Formula; Symmetry; System; Theory; Remark; V/N [Å3/atom]; measured
CaAgIn; I4/mmm; -; LDA; -; 24; -
Sc2TeSe3; P1; -; PBEsol; -; 25; -
GeTeH2; Cm; -; vdW-DF3-opt2; -; 25; -
Mg2Y3Al; P-3m1; -; PBEsol; -; 25; -
Y3AgZn3Si2; P-62m; -; PBEsol; -; 19; -
NbZr2TiN4; Pmm2; -; r2SCAN; -; 11; -
VRu2Zn; P4/mmm; -; SCAN; -; 13; -
Zn2STe; P-4m2; -0.8% uniaxial strain along [001]; LDA; -; 23; -
In2Se; Cmcm; -; r2SCAN; -; 27; -
ScNbCo4; F-43m; (110) in-plane biaxial strain of +1%; rMS-RPBEl; -; 13; -
Nb6Cu3Ag; Amm2; -1.5% biaxial strain in the (010) plane; PBEsol; -; 16; -
Ba2Y2O5; C2/m; -; r2SCAN+D3(BJ)-ATM; -; 17; -
Sr2Ag3In; Cm; at 1 GPa; HSEsol+SOC; -; 25; -
FeInF6; R-3; -; r2SCAN; "not the ground state; doubtful: two programs disagree under PBEsol"; 14; -
ScAgPtZn; F-43m; -; PET-OMat-S (machine-learned potential); -; 17; -
YZrZn4; F-43m; -; HSE06; -; 18; -
Cu2SiS2Te; Imm2; at 12 GPa; LDA; -; 17; -
LiSnAs; R-3m; -; mBEEF; -; 22; -
As; R-3m; -; HSE06+D3(BJ); -; 25; As (Cmce): volume = 22.43 Å³/atom (diffraction)
full-Heusler ScNi2In; -; -; PBEsol; -; 15; -
Cs2KZrOBr5; I4mm; -; SevenNet-l3i5 (machine-learned potential); -; 37; -
Ca4Au2AsP; P2/m; -; HSE06; -; 28; -
3R β-CuCNS; R3m; -; PBEsol; -; 17; CuCNS (Pbca): volume = 16.53 Å³/atom (diffraction)
Cu2In4SbPTe4; C222; -; LDA; -; 29; -